Simulation summary

hybrid DFT (HSE06) gives orthorhombic Al3YN4 (No. 26) a theoretical least direct gap of 3.91 eV and a theoretical band gap with spin-orbit coupling of 3.79 eV. hybrid DFT (HSE06) predicts that monoclinic sodium digermanate (Na2Ge2O5) (No. 14) has a theoretical least direct gap of 4.94 eV, a theoretical band gap with spin-orbit coupling of 4.94 eV, a density of 3.47 g/cm³ and an energy above competing phases of 11 meV/atom. hybrid DFT (HSE06) predicts that TlBa2F7 (P212121) has a theoretical least direct gap of 5.69 eV. hybrid DFT (HSE06) gives orthorhombic titanium nitride fluoride (TiNF) (No. 59) a theoretical least direct gap of 1.73 eV. hybrid DFT (HSE06) gives InGa2Te3 (C2/m) a theoretical least direct gap of 1.76 eV. hybrid DFT (HSE06) gives monoclinic Sb3O4F7 (No. 11) a theoretical least direct gap of 3.52 eV and a theoretical band gap with spin-orbit coupling of 3.20 eV. hybrid DFT (HSE06) predicts that tetragonal beryllium molybdate (BeMoO4) (No. 82) has a theoretical least direct gap of 5.67 eV and a theoretical band gap with spin-orbit coupling of 5.52 eV. DFT (r2SCAN) predicts that tetragonal Ga11InCu4As8S8 (No. 115) has a theoretical least direct gap of 0.47 eV. HSE06+D3 gives orthorhombic Ag2BaTe2 (No. 62) a theoretical least direct gap of 1.57 eV, a theoretical band gap with spin-orbit coupling of 1.37 eV, a density of 7.14 g/cm³ and an energy above competing phases of -21 meV/atom. hybrid DFT (HSE06) predicts that N-niobia has a theoretical least direct gap of 3.61 eV, a theoretical band gap with spin-orbit coupling of 3.19 eV, a density of 4.51 g/cm³ and an energy above competing phases of -76 meV/atom. Experimentally, Nb2O5 (monoclinic) has a density of 4.6 g/cm³. Experimentally, Nb2O5 (orthorhombic, Pbam) has a band gap of 3.5 eV. Experimentally, Nb2O5 (phase not stated) has a band gap of 3.4 eV (n-type). hybrid DFT (HSE06) predicts that rhombohedral Al2BiLaO6 (No. 146) has a theoretical least direct gap of 4.82 eV, a theoretical band gap with spin-orbit coupling of 4.09 eV, a density of 7.59 g/cm³ and an energy above competing phases of 45 meV/atom. hybrid DFT (HSE06) predicts that SO2 (Aea2) has a theoretical least direct gap of 4.97 eV. hybrid DFT (HSE06) gives YRhO3 (Pnma) a theoretical least direct gap of 2.63 eV. hybrid DFT (HSE06) gives trigonal dysprosium(III) oxide (Dy2O3) (No. 156) (remark: 4f levels left out) a theoretical least direct gap of 4.64 eV. In experiments on Dy2O3 (Ia-3), the band gap is 5.0 eV. hybrid DFT (HSE06) gives orthorhombic GaZn3NaTeSe4 (No. 19) a theoretical least direct gap of 2.24 eV. hybrid DFT (HSE06) gives tetragonal Zn4MgTeO8 (No. 96) a theoretical least direct gap of 3.19 eV, a theoretical band gap with spin-orbit coupling of 3.19 eV, a density of 5.74 g/cm³ and an energy above competing phases of 18 meV/atom. hybrid DFT (HSE06) predicts that corundum-type gallia has a theoretical least direct gap of 4.87 eV and a theoretical band gap with spin-orbit coupling of 4.62 eV. Experiment gives Ga2O3 (R-3c) a smallest direct gap of 5.3 eV (α (corundum)) and a band gap of 5.1 eV (α, corundum). hybrid DFT (HSE06) predicts that cristobalite-type BAsO4 (I-4) has a theoretical least direct gap of 7.28 eV and a theoretical band gap with spin-orbit coupling of 6.88 eV. hybrid DFT (HSE06) predicts that cubic K2SiF6 (Fm-3m) has a theoretical least direct gap of 9.92 eV. In the lab, it shows an optical gap of 9.6 eV (powder, 7.3 K, exciton peak in synchrotron VUV luminescence excitation spectrum). hybrid DFT (HSE06) gives monoclinic ZnGe2I6 (No. 6) a theoretical least direct gap of 2.96 eV and a theoretical band gap with spin-orbit coupling of 2.58 eV. hybrid DFT (HSE06) predicts that Ag2ZnSnS4 (I-4) has a theoretical least direct gap of 1.64 eV and a theoretical band gap with spin-orbit coupling of 1.64 eV. hybrid DFT (HSE06) predicts that orthorhombic SnPdS (No. 29) has a theoretical least direct gap of 0.62 eV and a theoretical band gap with spin-orbit coupling of 0.33 eV. hybrid DFT (HSE06) gives TmCrO4Cl (C2/m) (remark: 4f levels left out) a theoretical least direct gap of 2.69 eV. hybrid DFT (HSE06) gives monoclinic In2Pb2SrO8 (No. 11) a theoretical least direct gap of 1.39 eV. hybrid DFT (HSE06) predicts that orthorhombic ThGd2CaS6 (No. 31) has a theoretical least direct gap of 1.59 eV. r2SCAN+U+rVV10 gives monoclinic Sr5CuO9 (No. 10) a theoretical least direct gap of 1.80 eV. hybrid DFT (HSE06) gives trigonal SnBi4Te7 (No. 164) a theoretical least direct gap of 0.67 eV. hybrid DFT (HSE06) predicts that monoclinic Al2GeO5 (No. 15) has a theoretical least direct gap of 6.20 eV and a theoretical band gap with spin-orbit coupling of 6.18 eV. hybrid DFT (HSE06) predicts that monoclinic AlK4Se3 (No. 12) has a theoretical least direct gap of 2.65 eV and a theoretical band gap with spin-orbit coupling of 2.59 eV. hybrid DFT (HSE06) gives AgVF6 (C2/m) a theoretical least direct gap of 2.17 eV and a theoretical band gap with spin-orbit coupling of 2.10 eV. hybrid DFT (HSE06) predicts that monoclinic Gd2LiSiB3O10 (No. 4) has a theoretical least direct gap of 6.83 eV. hybrid DFT (HSE06) gives monoclinic Sc2BeSiO6 (No. 14) a theoretical least direct gap of 6.75 eV.